Simulation summary

Compound & Symmetry & System & Method & Remark & Result & experiment \\
\hline
ZrAuSn$_2$ intermetallic & P4/mmm & - & HSE06 & - & near-Fermi-level density of states (DOS, window half-width ≈ 0.2 eV) 0.356 states/eV per atom; mean Fermi speed 7.549 10⁵ m/s & - \\
hafnium zirconium oxide (Hf$_2$Zr$_2$O) & P-3m1 & - & r2SCAN & - & near-Fermi-level density of states (DOS, window half-width ≈ 0.2 eV) 0.684 states/eV per atom & - \\
B2 IrAl & Pm-3m & +2.25% biaxial strain in the (110) plane, other dimensions held & r2SCAN-L & - & near-Fermi-level density of states (DOS, window half-width ≈ 0.2 eV) 0.344 states/eV per atom; mean Fermi speed 3.366 10⁵ m/s; strain-induced change in total energy 20.80 meV atom⁻¹; mean in-plane stress (negative in compression) 10.89 GPa & - \\
Sn3CuO4 & Amm2 & - & LDA & - & near-Fermi-level density of states (DOS, window half-width ≈ 0.2 eV) 0.250 states/eV per atom; G$_{Hill}$ 25.14 GPa; VRH Young's modulus 62.79 GPa; Poisson's ratio from the Hill-averaged bulk and shear moduli 0.248 & - \\
delafossite PdCoO$_2$ & R-3m & at 10 GPa & r2SCAN+rVV10 & - & near-Fermi-level density of states (DOS, window half-width ≈ 0.2 eV) 0.107 states/eV per atom; direction-averaged Drude plasma frequency 4.004 eV; ω$_p$ (basal plane) 4.901 eV; free-carrier plasma energy in the c direction 0.234 eV; bulk resistivity × MFP, directional mean 22.50 10⁻¹⁶ Ω m²; (ρλ)_ab 15.02 10⁻¹⁶ Ω m² & PdCoO2 (R-3m): plasma energy = 4.13 eV (in the basal plane, at 295 K, from the optical conductivity, on a single crystal); PdCoO2 (R-3m) at ambient pressure: plasma energy = 4.13 eV (in the basal plane, Drude-Lorentz fit to infrared conductivity), plasma energy = 0.285 eV (single crystal, along c, 295 K, polarized reflectance) \\
Fe$_{2}$ErSi$_{2}$ & I4/mmm & -2% biaxial strain in the (001) plane & HSE06 & doubtful & near-Fermi-level density of states (DOS, window half-width ≈ 0.2 eV) 0.200 states/eV per atom & - \\
titanium zinc germanide (Ti$_2$ZnGe$_3$) & Amm2 & -1% biaxial strain in the (100) plane & PBEsol & - & near-Fermi-level density of states (DOS, window half-width ≈ 0.2 eV) 0.500 states/eV per atom; strain-induced change in total energy 1.952 meV atom⁻¹; mean in-plane stress (negative in compression) -2.123 GPa & - \\
francium zinc fluoride (Fr$_2$ZnF$_5$) & P4/mmm & +2% uniaxial strain along [110] & r2SCAN+SOC & doubtful: the average over energy may be far from the value at the Fermi level itself, and can even change the other way & near-Fermi-level density of states (DOS, window half-width ≈ 0.2 eV) 0.885 states/eV per atom & - \\
ordered CaMgAu$_2$Al$_{0.5}$Ga$_{0.5}$ & C222 & -1.5% biaxial strain in the (010) plane & MVS & doubtful & near-Fermi-level density of states (DOS, window half-width ≈ 0.2 eV) 0.392 states/eV per atom & - \\
Ge$_2$Si$_2$C & R3m & +1.2% biaxial strain in the (0001) plane & r2SCAN & - & near-Fermi-level density of states (DOS, window half-width ≈ 0.2 eV) 0.097 states/eV per atom; strain-induced change in total energy 3.225 meV atom⁻¹; mean in-plane stress (negative in compression) 2.497 GPa & - \\
Sr$_2$Li$_2$CoO$_2$S$_2$ & I4/mmm & +1.5% uniaxial strain along [001] & LDA & - & near-Fermi-level density of states (DOS, window half-width ≈ 0.2 eV) 0.338 states/eV per atom; spin polarization P close to the Fermi level -67.35 %; maximum local spin moment 1.576 μ_B & - \\
Sr2Zn4InGaGe2 & Amm2 & - & HSE06 & - & near-Fermi-level density of states (DOS, window half-width ≈ 0.2 eV) 0.196 states/eV per atom & - \\